Co1 Na4 O4 (P-1, No. 2), Cl on the O site (site 4 of 4), 1 in 16
functional: r²SCAN+rVV10
remark: not the ground state
net μ_spin per cell: 19 μ_B
largest single-site spin moment (m_max): 3.063 μ_B

Cd1 Cl6 V2 (C2/m, No. 12)
functional: r²SCAN+rVV10
remark: not the ground state
largest single-site spin moment (m_max): 2.619 μ_B

SiSe2 (P21/c)
functional: HSE06+D3(BJ)
theoretical maximum gap around the Fermi energy: 3.188 eV
theoretical energy gap between occupied and unoccupied states: 3.188 eV
expt.: SiSe2 (phase not stated): band gap = 2.4 eV

NbTi5Si6 (Immm), neutral Ti vacancy (site 2 of 3), 24-atom cell
functional: HSEsol
density of states N(E) averaged over approximately EF ± 0.4 eV: 0.438 states/eV per atom

C1 La1 Si2 V2 (P4/mmm, No. 123), Ge on the Si site, 1 in 8
functional: DFT (LDA)
remark: doubtful: it includes the strain energy of another functional's geometry
substitution energy: 0.1 eV

thortveitite-type indium disilicate, W on the Si site, 1 in 6
functional: DFT-PBEsol
substitution energy: 4.9 eV

Mg2CdY3PtCu2 (Amm2)
functional: DFT-PBEsol
density of states N(E) averaged over approximately EF ± 0.4 eV: 0.849 states/eV per atom
alloy formation enthalpy from the P-62m parent compounds Mg3Y3PtCu2 and Cd3Y3PtCu2: -7.562 meV/atom

C1 Sb2 Ti6 (P-62m, No. 189), Cl on the C site, 1 in 6
functional: DFT-r2SCAN
length of lattice vector a: 7.010 Å
c: 3.453 Å
mean dopant–neighbour distance over the 9 closest atoms: 2.536 Å
volume change per atom: 1.092 %

RhCu (I41/amd)
functional: DFT-PBEsol
single-crystal elastic constant C13: 188.0 GPa
single-crystal elastic constant C33: 320.7 GPa
single-crystal elastic constant C44: 116.7 GPa
Poisson's ratio (Hill): 0.339
longitudinal wave speed cL in a polycrystal: 5.515 km/s
shear sound speed (polycrystalline): 2.720 km/s

MgCu2SiS4 (Pmn21), Re substituting for Cu, 1 in 8
functional: DFT-HSE06
theoretical maximum gap around the Fermi energy: 1.171 eV
theoretical energy gap between occupied and unoccupied states: 1.171 eV
net μ_spin per cell: 2 μ_B
expt.: undoped MgCu2SiS4 (Pmn21): band gap = 3.2 eV (powder, UV/Vis/NIR diffuse reflectance)

Cu4 La4 O4 S1 Se3 (P4mm, No. 99), neutral Se vacancy (site 2 of 2), 32-atom cell, from the pure elements
functional: PET-MAD-S 1.6 (machine-learned potential)
E_f: 3.2 eV

Tl2HgGeTe4 (I-42m)
functional: DFT-HSE06
remark: doubtful: it includes the strain energy of another functional's geometry
ΔEf: -0.3 eV per atom

Te6 Ti2 Zr1 (P-31m, No. 162)
functional: r²SCAN+rVV10
density of states N(E) averaged over approximately EF ± 0.2 eV: 0.393 states/eV per atom

Nb2WReSe8 (Pmm2), In substituting for Re, 1 in 4
functional: r²SCAN+D3(BJ)
remark: doubtful
density of states N(E) averaged over approximately EF ± 0.4 eV: 0.270 states/eV per atom
spin polarization around the Fermi energy: -37.50 %
net μ_spin per cell: 7.126 μ_B
largest single-site spin moment (m_max): 0.559 μ_B

Rb1 Te1 (Pbam, No. 55)
functional: DFT-HSE06
theoretical maximum gap around the Fermi energy: 1.690 eV
theoretical energy gap between occupied and unoccupied states: 1.690 eV

Ga4 La9(1 1 0) surface (I4/m, No. 87), 8.6 Å film
functional: DFT-PBEsol
density of states N(E) averaged over approximately EF ± 0.2 eV: 1.150 states/eV per atom